Computed values

HfPtS4 in P2/m
functional: PBE+rVV10L
calculated minimum direct band gap: 0.899 eV

cubic titanium disulphide in Fd3̄m, cubic, under biaxial strain of +2.25% in the (001) plane
functional: HSE06 hybrid DFT
calculated minimum direct band gap: 0.262 eV

ZrSiC2 in R3m, +0.8% uniaxial strain along [0001]
functional: DFT (PBE)
calculated minimum direct band gap: 1.004 eV

Al3 As2 Sb1 in Cm, monoclinic
functional: HSE06 hybrid DFT
calculated minimum direct band gap: 1.507 eV

TiZrO4 in Cmmm
functional: WC
calculated minimum direct band gap: 2.270 eV
measured: TiZrO4 (alloy, Pbcn): band gap 3.65 eV (diffuse reflectance at room temperature)

MoWO6 in P4mm, -2.4% uniaxial strain along [110]
functional: HSE06@PBE
remark: doubtful: the cells may differ in a second way, such as a distortion that only some of them made, so their differences needn't come from the stated change
calculated minimum direct band gap: 1.305 eV

Hf1 Pt1 Se4 in P2/m, monoclinic, under biaxial strain of +1% in the (100) plane
functional: rVV10
remark: doubtful: the gap is so narrow that the bands may be crossed or inverted
calculated minimum direct band gap: 0.481 eV

Mg1 O2 Sn1, 2D sheet
functional: PW91
calculated minimum direct band gap: 3.183 eV

Al3 As2 B3 N4 in Amm2, orthorhombic
functional: PBE+D3(BJ)
calculated minimum direct band gap: 1.064 eV

Al1 B3 N4 in Pm, monoclinic, strained +3.6% in shear between [100] and [010]
functional: PBE0@PBE
calculated minimum direct band gap: 5.712 eV

cuprite red copper oxide, +2.4% equibiaxial strain in (110), other strain components zero
functional: GW (G0W0 from LDA)
calculated minimum direct band gap: 1.281 eV
measured: unstrained Cu2O (cuprite, Pn-3m): band gap 2.06 eV

Ge1 Si1 in R3̄m, rhombohedral
functional: HSEsol
calculated minimum direct band gap: 1.019 eV

K1 La1 O6 Zr2 in P4/mmm, tetragonal
functional: HSE06@PBE
calculated minimum direct band gap: 5.137 eV

Ca2 O6 Ti1 Zr1 in P4/mmm, tetragonal
functional: HSE06 hybrid DFT
calculated minimum direct band gap: 4.059 eV

B1 Ga2 N4 Sc1 in Pm, monoclinic, cell parameters taken from ScAl₂BN₄
functional: revTPSS
calculated minimum direct band gap: 2.620 eV

CdSb (cadmium monoantimonide) in Pbca, orthorhombic
functional: r2SCAN meta-GGA
calculated minimum direct band gap: 0.569 eV